Computed values

| Compound | Symmetry | Case | Method | Remark | Result | observed |
|---|---|---|---|---|---|---|
| orthorhombic ordered Mg0.5Cd0.5WO3 | Pmn21 | - | DFT-PBEsol | - | volume per atom 10.8 Å³ per atom | - |
| NaBr | Fm-3m | on the lattice of NaCl | DFT-PBE | - | me* 0.30 m_e | - |
| Pb8S6SeTe | R-3m | -1% uniaxial strain along [0001] | DFT-PBE | - | me* 0.15 m_e | - |
| monoclinic BiGeInTe4 | P2 | - | DFT-PBE | - | crystallographic density Dx 6.109 g/cc; mean nearest-neighbour distance 2.844 Å; cell parameter a 7.239 Å; cell length b 9.669 Å; lattice constant c 7.293 Å; β angle of the conventional unit cell 105.0 deg | - |
| orthorhombic HfMoO8Ti2 | Pmmm | - | revTPSS | - | net spin moment 0.17 μB/atom | - |
| tetragonal Bi2O2Se | I4/mmm | - | HSE06+D3(BJ) | - | calculated lowest direct bandgap 2.235 eV | - |
| TeZn | - | (110) biaxial strain, ε = -3% | GW (G0W0@PBE) | - | calculated bandgap 1.98 eV | unstrained TeZn (cubic, F-43m): band gap 2.26 eV (300 K) |
| SnCO4 | R-3m | - | DFT-PBEsol | - | calculated bandgap 1.66 eV | - |
| tetragonal Co9NbTiW | P4mm | - | DFT-PBE | - | volume per atom 11.6 Å³ per atom | - |
| rhombohedral Ge4HfN8Si | R3m | - | HSE06@PBE | - | calculated lowest direct bandgap 3.156 eV | - |
| monoclinic ordered Y3Ta0.5Nb0.5O7 | C2/m | - | SevenNet-l3i5+D3(BJ) (machine-learned potential) | - | volume per atom 13.3 Å³ per atom | - |
| NaLaZr2O6 | P4/mmm | - | PBE+U | doubtful | direction-averaged hole mass mh (harmonic mean) 1.721 m_e | - |
| monoclinic Al3N4Y | C2/m | - | DFT-PBE | - | volume per atom 10.2 Å³ per atom | - |
| LaNbO4 | P21/c | - | DFT-PBE | - | volume per atom 14.4 Å³ per atom | LaNbO4 (C2/c): volume 13.85 Å³/atom (diffraction) |
| tetragonal O3W | P4/nmm | (001) biaxial strain, ε = -1% | DFT-r2SCAN | - | lowest optical phonon frequency at Γ (imaginary shown as negative) -113.8 cm^-1 | - |
| rhombohedral Cr3Se6Ti | R3 | - | DFT-PBEsol | - | volume per atom 18.6 Å³ per atom | - |
| orthorhombic ordered Sn0.5Ge0.5O2 | Cmmm | (001) biaxial strain, ε = +2% | WC | - | calculated bandgap 0.74 eV | - |
| monoclinic InN3Sc2 | C2/m | C2/m atomic arrangement with 50% mixed pairs | DFT (LDA) | - | total energy with respect to the C2/m configuration with 44% unlike-atom pairs 8.080 meV atom⁻¹ | - |
| orthorhombic B7InN8 | Cmm2 | at p = 8 GPa | DFT-HSE06 | - | calculated bandgap 3.70 eV | - |
| monoclinic ordered Mg0.25Zn0.75O | Pm | at p = 8 GPa | HSE06@PBE | - | calculated bandgap 3.17 eV | Mg0.25Zn0.75O (alloy, P63mc): band gap 3.83 eV (film, optical absorption) |
| orthorhombic GeO4Ti | Cmmm | (010) biaxial strain, ε = +1% | DFT-PBEsol | - | maximum distance from O to its first-shell neighbors 1.985 Å; (010) out-of-plane strain -0.251 % | - |
| InN | - | (0001) biaxial strain, ε = +1.5% | GFN1-xTB (tight binding) | - | strain energy 3.179 meV atom⁻¹; mean biaxial stress (tension positive) 1.932 GPa | - |
| 1T-TiSe2 | P-3m1 | +1% biaxial strain in the (0001) plane | PBE+D3(BJ) | - | cell parameter a 3.516 Å; lattice constant c 5.827 Å; crystallographic density Dx 5.477 g/cc; mean nearest-neighbour distance 2.548 Å; minimum distance from Ti to its nearest neighbors 2.548 Å; maximum distance from Ti to its first-shell neighbors 2.548 Å | unstrained TiSe2 (CdI2 type, P-3m1): a = 3.548, c = 5.998 Å; unstrained TiSe2 (hexagonal, P-3m1): density 5.26 g/cm³ |
| trigonal ordered Hg0.5Zn0.5O | P3m1 | - | DFT-PBE | - | crystallographic density Dx 8.284 g/cc; mean nearest-neighbour distance 2.042 Å; cell parameter a 3.404 Å; lattice constant c 5.954 Å; average Hg-site bond length (4 nearest neighbors) 2.272 Å | - |
| trigonal ordered GaTe0.75Se0.25 | P3m1 | - | PET-OMat-S+D3(BJ) (machine-learned potential) | - | E_form -0.35 eV/atom | - |
| rhombohedral InP | R-3m | - | PET-OMat-S+D3(BJ) (machine-learned potential) | - | E_form -0.11 eV/atom | InP (F-43m): formation enthalpy -22 kcal/mol, or -0.477 eV/atom |
| trigonal ordered W0.5Mo0.5Se1.5Te0.5 | P3m1 | uniaxial strain ε = -2.25% along [1-100] | GW (G0W0@LDA) | doubtful | calculated bandgap 0.31 eV | - |
| monoclinic ordered Zn0.5Cd0.5S0.5Se0.5 | Pm | uniaxial strain ε = +1% along [010] | GLLB-SC | - | calculated lowest direct bandgap 1.943 eV | Zn0.5Cd0.5S0.5Se0.5 (wurtzite, P63mc): band gap 2.43 eV (film, 300 K, optical transmission) |
| wurtzite ClCu | P63mc | - | DFT-PBE | without LO-TO splitting | ω_max(Γ) 246 cm^-1 | ClCu (F-43m): highest zone-centre phonon 166 cm⁻¹ (4.2 K, inelastic neutron scattering) |
| hexagonal C2N3Nb2W3 | P-6m2 | biaxially strained by +2% in the (0001) plane, cell otherwise fixed | DFT-r2SCAN | doubtful | strain energy 21.92 meV atom⁻¹ | - |
| cubic ordered InAs0.75P0.25 | P-43m | - | PBE+D3(BJ) | - | volume per atom 28.1 Å³ per atom | - |
| orthorhombic CGe3Pb2Si2 | Fmm2 | using the Sn2Si2Ge3C cell parameters | DFT-PBE | - | total density of states (TDOS) at EF 0.141 states/eV per atom | - |